With r2SCAN meta-GGA, we obtain for Al2Ga2N2PAs [Pm] an average volume per atom of 15.6 A^3/atom.
With r2SCAN meta-GGA, we obtain for lead sulfide (PbS) [R3m] an average volume per atom of 31.9 A^3/atom. In the lab, PbS (Fm-3m) shows a volume of 25.98 Å³/atom (200 K, diffraction).
With DFT (PBEsol), we obtain for La2Ir3RhGe4 [P-4m2] (at 5 GPa) an average volume per atom of 17.8 A^3/atom.
Calculations on Ga7AlTe2Se6 [P3m1] (+1% uniaxial strain along [1-100]) with r2SCAN+D3(BJ) yield a theoretical smallest direct gap of 1.128 eV.